Computed values

sodium magnesium fluoride in Cmcm by r²SCAN → bulk modulus 72 GPa [experiment: bulk modulus 54 GPa (powder, high-pressure XRD equation of state extrapolated to zero pressure)]
GaGeBr₅ in P1̄ by r2SCAN+D4 → density ρ 3.98 g cm⁻³, ΔE vs. competing phases -4 meV atom⁻¹
LiBe6H13 in P21 by r²SCAN → cell volume per atom 8.0 A^3/atom
copper metasilicate in Pmma by r²SCAN → maximum atomic magnetic moment μ_max 0.71 μ_B, Js 0.00 T, FM stabilisation energy against the most favourable competing order -2 meV per magnetic atom
NaAg4 in P21/m by r²SCAN → density ρ 7.06 g cm⁻³, ΔE vs. competing phases 86 meV atom⁻¹, cohesive energy Ec 2.47 eV per atom, D(EF) 0.27 per eV per atom
TlTaS₂ in P6₃/mmc by rev-vdW-DF2 → heat of formation -0.95 eV per atom
H₃₀Si₁₄C₆O₂₅ in P321 by r2SCAN+rVV10 → computed smallest direct band-gap energy Eg,dir 6.60 eV
CaHfMoO₆ in P2₁2₁2 by HSE → computed smallest direct band-gap energy Eg,dir 4.55 eV
Ba₂YInSe₅ in Cmc2₁ by PBEsol, harmonic → lowest zone-centre optic phonon wavenumber calculated with PBEsol (negative when imaginary) 38 cm^-1, PBEsol wavenumber of the highest mode at q = 0 with no LO-TO correction 241 cm^-1, lowest phonon frequency at cell-doubling q-points (PBEsol, negative if imaginary) 23 cm^-1, most negative phonon frequency (PBEsol, 0 if no imaginary modes) 0 cm^-1, upper edge of the PBEsol phonon spectrum 242 cm^-1, ⟨ωph⟩ from PBEsol 117 cm^-1
TaBr₂F₂ in Cmce by r2SCAN+rVV10 → cell volume per atom 23.8 A^3/atom
Ti₂Be₂Al in Cmmm by r²SCAN → net spin moment 0.00 μB per atom
Tl3GaTe4 in I-42m by HSE → computed smallest direct band-gap energy Eg,dir 0.84 eV
Rb₃Pt₂Sc₃S₁₀ in C2/m by r2SCAN+rVV10 → cell volume per atom 24.8 A^3/atom
Li₂PmZn₄ in I4/mmm by r²SCAN → cell volume per atom 17.1 A^3/atom
CaOsSi in P4/nmm by r²SCAN → bulk modulus 72 GPa
potassium hexachloromanganate(II) in Im3̄m by r2SCAN+U → density ρ 2.01 g cm⁻³, ΔE vs. competing phases 52 meV atom⁻¹ [experiment: K4MnCl6 (K4CdCl6 type, R-3c): density 2.31 g/cm³ (293 K, flotation)]